First-principles data

hafnium zirconate in I-4m2, temperature: 300 | Boltzmann equation in r2SCAN | average lattice thermal conductivity at 300 K from the Boltzmann transport equation with r2SCAN 10.71 W/m·K | lattice thermal conductivity along the least conductive direction at 300 K (r2SCAN) 4.61 W/m·K | κL,max/κL,min (r2SCAN, 300 K) 3 | mean phonon Γ/ω (r2SCAN, 300 K) 1.9 % | off-diagonal fraction κOD/κL at 300 K (BTE, r2SCAN) 5.08 %
sulvanite-type copper vanadium telluride, temperature: 300 | Boltzmann equation in r2SCAN | average lattice thermal conductivity at 300 K from the Boltzmann transport equation with r2SCAN 6.44 W/m·K | lowest directional κL at 300 K (r2SCAN, phonon BTE) 6.44 W/m·K | anisotropy factor κ_lat(max)/κ_lat(min) at T = 300 K from the BTE with the r2SCAN meta-GGA 1.00 | average relative linewidth ⟨Γ/ω⟩ at 300 K from the r2SCAN phonon Boltzmann equation 0.79 % | off-diagonal fraction κOD/κL at 300 K (BTE, r2SCAN) 0.78 %
Tl8Cd3Zn9Te16 in P2, temperature: 300 | Boltzmann equation in r2SCAN | average lattice thermal conductivity at 300 K from the Boltzmann transport equation with r2SCAN 0.41 W/m·K | lowest directional κL at 300 K (r2SCAN, phonon BTE) 0.38 W/m·K | anisotropy factor κ_lat(max)/κ_lat(min) at T = 300 K from the BTE with the r2SCAN meta-GGA 1.14 | mean phonon Γ/ω (r2SCAN, 300 K) 5.8 % | off-diagonal share of κ_lat at 300 K with the r2SCAN meta-GGA 41 %
Sn4Ag3KSi6As12 in R3m, temperature: 300 | Boltzmann equation in r2SCAN+rVV10 | average lattice thermal conductivity at 300 K from the Boltzmann transport equation with r2SCAN 0.97 W/m·K | lowest directional κL at 300 K (r2SCAN, phonon BTE) 0.93 W/m·K | anisotropy factor κ_lat(max)/κ_lat(min) at T = 300 K from the BTE with the r2SCAN meta-GGA 1.06 | average relative linewidth ⟨Γ/ω⟩ at 300 K from the r2SCAN phonon Boltzmann equation 1.44 % | off-diagonal fraction κOD/κL at 300 K (BTE, r2SCAN) 17.56 %
DySi3O in R-3m, temperature: 300 | Boltzmann equation in r2SCAN+rVV10 | average lattice thermal conductivity at 300 K from the Boltzmann transport equation with r2SCAN 15.95 W/m·K | smallest principal value of the lattice thermal conductivity tensor at 300 K from r²SCAN with van der Waals interactions 4.53 W/m·K | maximum-to-minimum directional phonon thermal conductivity ratio at 300 K from vdW-corrected r²SCAN 4.8 | mean relative phonon linewidth at 300 K (dispersion-corrected r2SCAN) 0.8 % | off-diagonal fraction κOD/κL at 300 K (BTE, r2SCAN) 1.37 %
Al2Os2RuGe3 in P-4n2, temperature: 300 | Boltzmann equation in r2SCAN | average lattice thermal conductivity at 300 K from the Boltzmann transport equation with r2SCAN 1.32 W/m·K | lowest directional κL at 300 K (r2SCAN, phonon BTE) 0.86 W/m·K | anisotropy factor κ_lat(max)/κ_lat(min) at T = 300 K from the BTE with the r2SCAN meta-GGA 1.81 | average relative linewidth ⟨Γ/ω⟩ at 300 K from the r2SCAN phonon Boltzmann equation 3.76 % | off-diagonal fraction κOD/κL at 300 K (BTE, r2SCAN) 31.50 %
Al3GaO6 in Cm, temperature: 300, grain: 20 | Boltzmann equation in r2SCAN | average lattice thermal conductivity at 300 K from the Boltzmann transport equation with r2SCAN 21.90 W/m·K | lowest directional κL at 300 K (r2SCAN, phonon BTE) 16.13 W/m·K | anisotropy factor κ_lat(max)/κ_lat(min) at T = 300 K from the BTE with the r2SCAN meta-GGA 1.81 | average relative linewidth ⟨Γ/ω⟩ at 300 K from the r2SCAN phonon Boltzmann equation 0.98 % | off-diagonal fraction κOD/κL at 300 K (BTE, r2SCAN) 1.66 % | direction-averaged κL (r2SCAN, 300 K, 20 nm grains) 7.5 W/m·K
Tl3ScSi2Te6 in P-31c, temperature: 300 | Boltzmann equation in r2SCAN+rVV10 | average lattice thermal conductivity at 300 K from the Boltzmann transport equation with r2SCAN 0.46 W/m·K | lowest directional κL at 300 K (r2SCAN, phonon BTE) 0.37 W/m·K | anisotropy factor κ_lat(max)/κ_lat(min) at T = 300 K from the BTE with the r2SCAN meta-GGA 1.37 | average relative linewidth ⟨Γ/ω⟩ at 300 K from the r2SCAN phonon Boltzmann equation 3.40 % | off-diagonal fraction κOD/κL at 300 K (BTE, r2SCAN) 21.00 %
BiPt2Hf2KSb2 in P3m1, temperature: 300 | Boltzmann equation in r2SCAN | average lattice thermal conductivity at 300 K from the Boltzmann transport equation with r2SCAN 2.42 W/m·K | lattice thermal conductivity along the least conductive direction at 300 K (r2SCAN) 0.59 W/m·K | κL,max/κL,min (r2SCAN, 300 K) 5.7 | mean phonon Γ/ω (r2SCAN, 300 K) 1.2 % | off-diagonal fraction κOD/κL at 300 K (BTE, r2SCAN) 3.00 %
CoLaTeO6 in P6_322, temperature: 300 | Boltzmann equation in r2SCAN | average lattice thermal conductivity at 300 K from the Boltzmann transport equation with r2SCAN 12.23 W/m·K | lowest directional κL at 300 K (r2SCAN, phonon BTE) 10.40 W/m·K | anisotropy factor κ_lat(max)/κ_lat(min) at T = 300 K from the BTE with the r2SCAN meta-GGA 1.26 | average relative linewidth ⟨Γ/ω⟩ at 300 K from the r2SCAN phonon Boltzmann equation 0.69 % | off-diagonal fraction κOD/κL at 300 K (BTE, r2SCAN) 1.73 %
θ-aluminum(III) oxide, temperature: 300 | Boltzmann equation in r2SCAN | average lattice thermal conductivity at 300 K from the Boltzmann transport equation with r2SCAN 37.89 W/m·K | lowest directional κL at 300 K (r2SCAN, phonon BTE) 28.21 W/m·K | anisotropy factor κ_lat(max)/κ_lat(min) at T = 300 K from the BTE with the r2SCAN meta-GGA 1.76 | average relative linewidth ⟨Γ/ω⟩ at 300 K from the r2SCAN phonon Boltzmann equation 0.71 % | off-diagonal fraction κOD/κL at 300 K (BTE, r2SCAN) 1.17 % [observed: Al2O3 (trigonal, R-3c): thermal conductivity = 35 W/(m K)]
InSbTe in Pnma, temperature: 300 | Boltzmann equation in r2SCAN | average lattice thermal conductivity at 300 K from the Boltzmann transport equation with r2SCAN 3.63 W/m·K | lowest directional κL at 300 K (r2SCAN, phonon BTE) 1.35 W/m·K | anisotropy factor κ_lat(max)/κ_lat(min) at T = 300 K from the BTE with the r2SCAN meta-GGA 5.12 | average relative linewidth ⟨Γ/ω⟩ at 300 K from the r2SCAN phonon Boltzmann equation 0.80 % | off-diagonal fraction κOD/κL at 300 K (BTE, r2SCAN) 1.00 %
AlGa2CaON3 in P3m1, temperature: 300 | Boltzmann equation in r2SCAN | average lattice thermal conductivity at 300 K from the Boltzmann transport equation with r2SCAN 47.13 W/m·K | lattice thermal conductivity along the least conductive direction at 300 K (r2SCAN) 33.2 W/m·K | anisotropy factor κ_lat(max)/κ_lat(min) at T = 300 K from the BTE with the r2SCAN meta-GGA 1.63 | average relative linewidth ⟨Γ/ω⟩ at 300 K from the r2SCAN phonon Boltzmann equation 0.50 % | off-diagonal fraction κOD/κL at 300 K (BTE, r2SCAN) 0.00 %
BeZnO2 in I-42d, temperature: 300 | Boltzmann equation in r2SCAN | average lattice thermal conductivity at 300 K from the Boltzmann transport equation with r2SCAN 26.67 W/m·K | lowest directional κL at 300 K (r2SCAN, phonon BTE) 23.49 W/m·K | anisotropy factor κ_lat(max)/κ_lat(min) at T = 300 K from the BTE with the r2SCAN meta-GGA 1.20 | average relative linewidth ⟨Γ/ω⟩ at 300 K from the r2SCAN phonon Boltzmann equation 0.89 % | off-diagonal fraction κOD/κL at 300 K (BTE, r2SCAN) 1.14 %
SnAuBeCuTe4 in I-4, temperature: 300 | Boltzmann equation in r2SCAN+rVV10 (remark: without scattering by electrons) | average lattice thermal conductivity at 300 K from the Boltzmann transport equation with r2SCAN 1.63 W/m·K | lowest directional κL at 300 K (r2SCAN, phonon BTE) 1.41 W/m·K | anisotropy factor κ_lat(max)/κ_lat(min) at T = 300 K from the BTE with the r2SCAN meta-GGA 1.24
InCsSi7Te12 in P1, temperature: 300 | Boltzmann equation in r2SCAN | average lattice thermal conductivity at 300 K from the Boltzmann transport equation with r2SCAN 0.17 W/m·K | lowest directional κL at 300 K (r2SCAN, phonon BTE) 0.15 W/m·K | anisotropy factor κ_lat(max)/κ_lat(min) at T = 300 K from the BTE with the r2SCAN meta-GGA 1.27 | average relative linewidth ⟨Γ/ω⟩ at 300 K from the r2SCAN phonon Boltzmann equation 4.85 % | off-diagonal fraction κOD/κL at 300 K (BTE, r2SCAN) 45.79 %
CaAs2O6 in P63/mcm, temperature: 300 | Boltzmann equation in r2SCAN | average lattice thermal conductivity at 300 K from the Boltzmann transport equation with r2SCAN 18.80 W/m·K | lattice thermal conductivity along the least conductive direction at 300 K (r2SCAN) 8.30 W/m·K | anisotropy factor κ_lat(max)/κ_lat(min) at T = 300 K from the BTE with the r2SCAN meta-GGA 2.88 | average relative linewidth ⟨Γ/ω⟩ at 300 K from the r2SCAN phonon Boltzmann equation 0.83 % | off-diagonal fraction κOD/κL at 300 K (BTE, r2SCAN) 2.50 %
Ga2BeO4 in R-3, temperature: 300 | Boltzmann equation in r2SCAN | average lattice thermal conductivity at 300 K from the Boltzmann transport equation with r2SCAN 14.24 W/m·K | lowest directional κL at 300 K (r2SCAN, phonon BTE) 11.63 W/m·K | anisotropy factor κ_lat(max)/κ_lat(min) at T = 300 K from the BTE with the r2SCAN meta-GGA 1.67 | average relative linewidth ⟨Γ/ω⟩ at 300 K from the r2SCAN phonon Boltzmann equation 0.74 % | off-diagonal fraction κOD/κL at 300 K (BTE, r2SCAN) 3.97 %
AgInTe2 in I-42d, temperature: 300 | Boltzmann equation in r2SCAN+rVV10 | average lattice thermal conductivity at 300 K from the Boltzmann transport equation with r2SCAN 1.60 W/m·K | lowest directional κL at 300 K (r2SCAN, phonon BTE) 1.55 W/m·K | anisotropy factor κ_lat(max)/κ_lat(min) at T = 300 K from the BTE with the r2SCAN meta-GGA 1.08 | average relative linewidth ⟨Γ/ω⟩ at 300 K from the r2SCAN phonon Boltzmann equation 5.00 % | off-diagonal fraction κOD/κL at 300 K (BTE, r2SCAN) 6.00 % [observed: thermal conductivity = 2.05 W/(m K) (polycrystal, 295 K, laser flash)]
ScSbO4 in Cmmm, temperature: 300 | Boltzmann equation in r2SCAN | average lattice thermal conductivity at 300 K from the Boltzmann transport equation with r2SCAN 34.33 W/m·K | lowest directional κL at 300 K (r2SCAN, phonon BTE) 20.08 W/m·K | anisotropy factor κ_lat(max)/κ_lat(min) at T = 300 K from the BTE with the r2SCAN meta-GGA 2.61 | average relative linewidth ⟨Γ/ω⟩ at 300 K from the r2SCAN phonon Boltzmann equation 0.90 % | off-diagonal fraction κOD/κL at 300 K (BTE, r2SCAN) 1.00 %
orthorhombic Sb2Se3 in Pnma, temperature: 300 | Boltzmann equation in r2SCAN+rVV10 | average lattice thermal conductivity at 300 K from the Boltzmann transport equation with r2SCAN 1.00 W/m·K | lowest directional κL at 300 K (r2SCAN, phonon BTE) 0.42 W/m·K | anisotropy factor κ_lat(max)/κ_lat(min) at T = 300 K from the BTE with the r2SCAN meta-GGA 4.42 | average relative linewidth ⟨Γ/ω⟩ at 300 K from the r2SCAN phonon Boltzmann equation 4.91 % | off-diagonal fraction κOD/κL at 300 K (BTE, r2SCAN) 19.67 % [observed: thermal conductivity = 1 W/(m K) (300 K)]
MgSb2 in I4_122, temperature: 300 | Boltzmann equation in r2SCAN+rVV10 | average lattice thermal conductivity at 300 K from the Boltzmann transport equation with r2SCAN 3.49 W/m·K | lowest directional κL at 300 K (r2SCAN, phonon BTE) 3.11 W/m·K | anisotropy factor κ_lat(max)/κ_lat(min) at T = 300 K from the BTE with the r2SCAN meta-GGA 1.37 | average relative linewidth ⟨Γ/ω⟩ at 300 K from the r2SCAN phonon Boltzmann equation 1.11 % | off-diagonal fraction κOD/κL at 300 K (BTE, r2SCAN) 1.45 %
Cd3HgSe4 in P-43m, temperature: 300 | Boltzmann equation in r2SCAN+rVV10 | average lattice thermal conductivity at 300 K from the Boltzmann transport equation with r2SCAN 1.15 W/m·K | lowest directional κL at 300 K (r2SCAN, phonon BTE) 1.15 W/m·K | anisotropy factor κ_lat(max)/κ_lat(min) at T = 300 K from the BTE with the r2SCAN meta-GGA 1.00 | mean relative phonon linewidth at 300 K (dispersion-corrected r2SCAN) 3.4 % | off-diagonal fraction κOD/κL at 300 K (BTE, r2SCAN) 9.14 %
zinc metaborate in I-4, temperature: 300 | Boltzmann equation in r2SCAN | average lattice thermal conductivity at 300 K from the Boltzmann transport equation with r2SCAN 28.93 W/m·K | lowest directional κL at 300 K (r2SCAN, phonon BTE) 28.48 W/m·K | anisotropy factor κ_lat(max)/κ_lat(min) at T = 300 K from the BTE with the r2SCAN meta-GGA 1.02 | average relative linewidth ⟨Γ/ω⟩ at 300 K from the r2SCAN phonon Boltzmann equation 0.98 % | off-diagonal fraction κOD/κL at 300 K (BTE, r2SCAN) 0.77 %